Calculated properties

Q: What does HISS give for Cd3ZnO4 (P-43m)?
A: The computed direct band gap is 2.029 eV.
Measurements on Cd3ZnO4 (alloy, Fm-3m) find an optical gap of 2.8 eV.

Task: estimate the r2SCAN+SOC result for In3LiSb2Te2 (P-4m2).
Answer: computed direct band gap 0.367 eV

Q: What does HSE06 give for LiGaS2 (P-4m2) (on the lattice of LiInS2)?
A: The computed direct band gap is 2.646 eV.
In experiments on unstrained LiGaS2 (Pna21), the band gap is 4.15 eV.

Task: estimate the rSCAN result for aluminum thiophosphate (I-4) (biaxially strained by +0.5% in the (001) plane).
Answer: computed direct band gap 3.008 eV

Task: estimate the DSH result for Al4Ga2PNAs4 (Cm) (under +3% shear between [001] and [010]).
Answer: computed direct band gap 1.149 eV

Q: What does AM05 give for tetragonal silicon disulfide (I-42d)?
A: The computed direct band gap is 3.244 eV.

Q: What does r2SCAN+D4 give for BTe (Fmm2)?
A: The computed direct band gap is 2.671 eV.

Task: estimate the GW (G₀W₀@HSE06) result for silver gallium diselenide (P-4m2).
Answer: computed direct band gap 1.261 eV
In the lab, AgGaSe2 (I-42d) shows a band gap of 1.8 eV.

Task: estimate the B3LYP result for ordered In0.6Al0.4P0.4As0.6 (R3m) (biaxially strained by -0.5% in the (0001) plane).
Answer: computed direct band gap 1.230 eV, energy relative to the unstrained structure 0.554 meV/atom and avg. in-plane stress (+ = tension) -0.692 GPa

Q: What does r2SCAN+rVV10+SOC give for AlHg2KS4 (I222) (under 1.5 GPa pressure)?
A: The computed direct band gap is 2.008 eV.

Q: What does HSE06 give for Mg2SrO3 (Immm) (at the lattice parameters of BaMg2O3)?
A: The computed direct band gap is 4.506 eV.

Task: estimate the N12-SX result for TiCdN2 (R-3m).
Answer: computed direct band gap 2.220 eV

Task: estimate the GAM result for ordered K1.5Li1.5P (R-3m).
Answer: computed direct band gap 1.133 eV

Q: What does GLLB-SC give for Y2O2Te (I4/mmm) (+1.6% uniaxial strain along [100])?
A: The computed direct band gap is 3.328 eV.

Task: estimate the PBEsol+D3(BJ) result for AlGa2BAs4 (I-42m) (at the lattice parameters of Ga2AlBP4).
Answer: computed direct band gap 0.752 eV

Q: What does HSE06 give for Sn2RbCsO3 (R-3m) (biaxially strained by -2.4% in the (10-10) plane)?
A: The computed direct band gap is 1.708 eV, the energy relative to the unstrained structure is 5.109 meV/atom and the avg. in-plane stress (+ = tension) is -1.396 GPa.

Q: What does optPBE-vdW give for ZnRbP (P4/nmm) (remark: doubtful: the gap is so narrow that the bands may be crossed or inverted)?
A: The computed direct band gap is 0.176 eV.

Q: What does GW (G₀W₀@HSE06) give for ordered K0.5Rb0.5AlTe2 (P2/m)?
A: The computed direct band gap is 3.409 eV.

Q: What does optB86b-vdW give for V2PdO6 (P-1) (at the lattice parameters of CuV2O6)?
A: The computed direct band gap is 0.965 eV.

Task: estimate the B3LYP result for Ba4PoTe3 (Pm-3m) (biaxially strained by +1.6% in the (001) plane).
Answer: computed direct band gap 2.693 eV

Q: What does TASK give for Be2Sn2P3As (C2)?
A: The computed direct band gap is 1.513 eV.

Q: What does r2SCAN0 give for TaCs2OBrCl4 (I4mm)?
A: The computed direct band gap is 4.573 eV.

Q: What does GW (G₀W₀@r2SCAN) give for InKO2 (R-3m)?
A: The computed direct band gap is 4.134 eV.

Task: estimate the r2SCANh result for Ga2Mg3O6 (R3m) (biaxially strained by -1.6% in the (0001) plane).
Answer: computed direct band gap 4.415 eV

Q: What does B3PW91 give for Lu2C3N6 (C2/m)?
A: The computed direct band gap is 4.267 eV.

Q: What does HSE06 give for La2CdBaO5 (Immm)?
A: The computed direct band gap is 4.008 eV.

Task: estimate the r2SCAN+D3(BJ)+SOC result for GaY3O6 (Cmc21) (under 4 GPa pressure).
Answer: computed direct band gap 4.678 eV
When GaY3O6 (Cmc21) at ambient pressure is measured, the band gap is 5.49 eV (powder, UV-visible absorption).

Q: What does HSE06 give for beryllium sulphide (P42/mnm)?
A: The computed direct band gap is 5.013 eV.

Task: estimate the HSE06 result for hafnium(IV) nitride (R-3m).
Answer: computed direct band gap 2.534 eV
As measured, Hf3N4 (I-43d) has a band gap of 1.8 eV (at an unstated temperature, by x-ray absorption and emission).

Task: estimate the DSH result for Zn3S2Se (R3m) (biaxially strained by +3% in the (0001) plane).
Answer: computed direct band gap 3.202 eV

Q: What does RS-DDH give for In3P2As (P63mc)?
A: The computed direct band gap is 0.836 eV.

Task: estimate the r2SCAN+rVV10+SOC result for SnGe3Si6 (I-4m2).
Answer: computed direct band gap 0.360 eV